compound, space group, system, functional, result, experiment
Ba5Dy8Zn4O21, I4/m, -, PBE0, cell volume per atom 14.2 Å³/atom, volume 14.36 Å³/atom (diffraction)
V(310) surface, Im-3m, -, r2SCAN meta-GGA, E_vac − EF 3.85 eV, "V (Im-3m): work function 4.1 eV (W0 in W = W0 + alpha T, extrapolated to 0 K, thermionic emission)"
ZnGa2S4, P-42m, -, r2SCAN meta-GGA, mass density 3.81 g/cc; energy above the convex hull of competing phases 9 meV per atom; cohesive energy Ec 3.59 eV/atom, "ZnGa2S4 (defect chalcopyrite, I-4): density 3.8 g/cm³ (structure assignment uncertain)"
Bi2SnSe4, R-3m, -, vdW-DF3-opt2, mass density 7.14 g/cc; energy above the convex hull of competing phases -1 meV per atom, -
DyIr2Si2(103) surface, I4/mmm, -, r2SCAN meta-GGA, E_vac − EF 4.36 eV, -
TbDy2Pd, Pnma, -, r2SCAN meta-GGA, mass density 8.89 g/cc; energy above the convex hull of competing phases -1 meV per atom; density of states at the Fermi level 0.95 per eV per atom, -
gamma-TiH, P42/mmc, -, r2SCAN meta-GGA, mass density 4.10 g/cc; energy above the convex hull of competing phases -9 meV per atom; cohesive energy Ec 3.92 eV/atom; density of states at the Fermi level 0.44 per eV per atom, -
La4O4Se2S, Amm2, (013) surface, r2SCAN meta-GGA, γ_surf 0.74 J m⁻², -
Zr2NiAl3, R-3m, (11-20) surface, r2SCAN meta-GGA, E_vac − EF 4.17 eV, -
Cd(OH)Br, P63mc, (10-10) surface, r²SCAN+rVV10, IP 6.84 eV, -
Hg2ZnS3, Cc, "wavelength: 355, thickness: 2000, diameter: 50, bias: 3, gap: HSE06, bands: semilocal", AMSET (on r²SCAN's bands), photodiode electron mobility μn 482.0 cm²/Vs; μh (photodiode) 15.7 cm²/Vs, -
ZnIn4P4S, R3m, -, HSE06 hybrid DFT, "κL along the highest-κL direction (BTE, HSE06, 300 K) 11.22 W/mK", -
β-FeSi2, -, -, r2SCAN meta-GGA, cell volume per atom 12.2 Å³/atom, volume 12.54 Å³/atom (diffraction)
NbCoGe, F-43m, -, r2SCAN meta-GGA, ΔEf -0.51 eV/atom, -
Ba2Ag2ThSe5, C2/m, -, AMSET (on HSE06's bands), photodiode electron mobility μn 22.4 cm²/Vs; μh (photodiode) 17.2 cm²/Vs, -
SbF3, Ama2, -, "HSE06 with spin-orbit coupling where it matters, over all directions", electron band mass 1.56 m_0, -